{"compound": "rhombohedral Ga7Te10", "space_group": "R32", "system": "neutral vacancy on the tellurium sublattice (site 2 of 5), 34-atom cell", "method": "r²SCAN", "mean radial displacement of the defect's first coordination shell (positive outward) [Å]": -0.281, "largest displacement magnitude among host-lattice atoms [Å]": 0.558}
{"compound": "Ga3Al2As5", "space_group": "Imm2", "system": "(100) surface, 8.1 Å film", "method": "PBE0@PBE", "IP [eV]": 5.9}
{"compound": "cubic cobalt diselenide", "space_group": "Pa-3", "method": "PBEsol", "density of electronic states g(E) within roughly 0.4 eV on either side of the Fermi level [states/eV per atom]": 0.668, "electron spin polarization in an energy window around E_F [%]": 5.73, "largest on-site spin moment [μ_B]": 0.498}
{"compound": "orthorhombic cadmium monoantimonide", "space_group": "Pbca", "observed": "volume = 28.46 Å³/atom (diffraction)", "method": "LDA", "volume per atom [A^3/atom]": 28}
{"compound": "InGaSe2", "space_group": "R3m", "system": "sheet, 4 layers", "method": "PBE+D3(BJ)", "average electron effective mass [m_e]": 0.15}
{"compound": "(11-20)-oriented trigonal MgCd2SeTe2 surface", "space_group": "P3m1", "system": "8.9 Å film", "method": "r²SCAN", "EA [eV]": 3.6}
{"compound": "hexagonal cadmium(II) sulfide", "space_group": "P63mc", "observed": "CdS (greenockite, P63mc): formation enthalpy = -161.9 kJ/mol (298.15 K)", "method": "PBEsol", "remark": "doubtful: it includes the strain energy of another functional's geometry", "formation energy [eV/atom]": -0.6}
{"compound": "rhombohedral manganese monosulfide", "space_group": "R-3m", "system": "neutral vacancy on the sulfur sublattice, 28-atom cell", "method": "RPBE", "net μ_spin per cell [μ_B]": 0.000, "largest on-site spin moment [μ_B]": 4.282}
{"compound": "(0 1 0)-oriented orthorhombic ordered Sn0.5Si0.5O2 surface", "space_group": "Cmmm", "system": "6.4 Å film", "method": "PW91", "remark": "doubtful: it includes the strain energy of another functional's geometry", "surface formation energy [J m⁻²]": 0.8}
{"compound": "BiSbI6", "system": "sheet", "method": "HSE06", "EA [eV]": 3.9}
{"compound": "tetragonal SrScSi4", "space_group": "I-4m2", "method": "r²SCAN", "formation energy [eV/atom]": -0.3}
{"compound": "Ga4AlSbAs4", "space_group": "Cm", "method": "MACE-MPA-0 (machine-learned potential)", "volume per atom [A^3/atom]": 25}
{"compound": "trigonal ScAgP2S6", "space_group": "P-31c", "observed": "volume = 21.28 Å³/atom (diffraction)", "method": "PBE+D3(BJ)", "volume per atom [A^3/atom]": 21}
{"compound": "anti-ThCr2Si2-type La2BiO2", "system": "neutral oxygen self-interstitial, 25-atom cell, from the pure elements", "method": "PBE+D3(BJ)", "remark": "doubtful: it includes the strain energy of another functional's geometry", "energy of formation [eV]": -2.3}
{"compound": "zincblende gallium(III) antimonide", "space_group": "F-43m", "observed": "a = 6.095 Å (298 K), density = 5.619 g/cm³ (sphalerite)", "method": "LDA", "length of lattice vector a [Å]": 6.057, "density ρ [g/cm³]": 5.724, "⟨d_NN⟩ [Å]": 2.623, "closest atom–atom distance [Å]": 2.623}
{"compound": "cubic ordered GaP0.5As0.5", "space_group": "F-43m", "system": "neutral phosphorus on the gallium site (next to 2 As and 2 P), 32-atom cell, from the pure elements", "method": "revPBE", "remark": "doubtful: it includes the strain energy of another functional's geometry", "energy of formation [eV]": 2.5}
{"compound": "ZrVSi2", "space_group": "Pmn21", "system": "(100) surface, 7.3 Å film", "method": "PBE", "work function Φ [eV]": 3.9}
{"compound": "ZrTaTe4", "space_group": "P-3m1", "system": "Sb substituting for Ta, 1 in 4", "method": "rev-vdW-DF2", "substitution energy E_sub [eV]": 1.1}
{"compound": "(11-20)-oriented rhombohedral SnPbSTe surface", "space_group": "R3m", "system": "6.6 Å film", "method": "LDA", "IP [eV]": 4.5}
{"compound": "(1 0 0)-oriented orthorhombic CoNiCu surface", "space_group": "Imm2", "system": "3.7 Å film", "method": "PBEsol", "density of electronic states g(E) within roughly 0.2 eV on either side of the Fermi level [states/eV per atom]": 1.309, "electron spin polarization in an energy window around E_F [%]": -75.41, "largest on-site spin moment [μ_B]": 1.882}
{"compound": "(11-20)-oriented alpha-lithium metaaluminate surface", "system": "4.2 Å film", "method": "PBEsol", "remark": "doubtful: it includes the strain energy of another functional's geometry", "surface formation energy [J m⁻²]": 2.3}
{"compound": "Ti3Ag", "space_group": "Pm-3m", "system": "(111) surface, 9.3 Å film", "method": "EAM (force field)", "surface formation energy [J m⁻²]": 1.2}
{"compound": "tetragonal Ti2NbN3", "space_group": "I4/mmm", "method": "PET-OMAD-S (machine-learned potential)", "bulk modulus B [GPa]": 259}
{"compound": "Cs2Au2I5Br", "space_group": "Fmm2", "method": "PBE+D3(BJ)", "hole effective mass (harmonic mean over directions) [m_e]": 0.243}
{"compound": "GeSi9", "space_group": "R3m", "system": "As substituting for Si (site 9 of 9), 1 in 36", "method": "LDA", "remark": "doubtful", "c-axis lattice parameter [Å]": 46.82}
{"compound": "triclinic ordered In0.4Ga0.6Sb", "space_group": "P1", "system": "neutral vacancy on the antimony sublattice (site 2 of 5), 30-atom cell, from the pure elements", "method": "PBE", "remark": "doubtful", "energy of formation [eV]": 1.7}
{"compound": "monoclinic ordered Sc0.5Ga0.5N", "space_group": "P2/m", "method": "PBEsol", "formation energy [eV/atom]": -1.1}
{"compound": "InFe3O6", "space_group": "R3", "method": "PBEsol", "length of lattice vector a [Å]": 5.119, "c-axis lattice parameter [Å]": 13.80}
{"compound": "(1 1 0)-oriented orthorhombic Rb2Se3 surface", "space_group": "Cmc21", "system": "18.7 Å film", "method": "HSE06@PBE", "calculated lowest direct band-gap energy E_dir [eV]": 1.596}
{"compound": "rhombohedral ordered Mg0.6Zn0.4O", "space_group": "R-3m", "system": "aluminum dopant on a zinc site, 1 in 8", "method": "PBE+D3(BJ)", "remark": "doubtful: it includes the strain energy of another functional's geometry", "substitution energy E_sub [eV]": -1.4}
{"compound": "tetragonal Au2HgSiTe4", "space_group": "I-42m", "method": "LDA", "remark": "doubtful", "elastic stiffness constant C44 [GPa]": 26.87, "polycrystalline Poisson's ratio ν (Hill average)": 0.372, "longitudinal wave velocity of the polycrystalline aggregate [km/s]": 3.223, "transverse sound velocity v_t of the polycrystalline aggregate [km/s]": 1.454, "elastic Debye temperature θ_D [K]": 158.3}
{"compound": "As2Te3", "space_group": "C2/m", "system": "sheet, 2 layers", "method": "PBE+D3(BJ)", "IP [eV]": 4.7}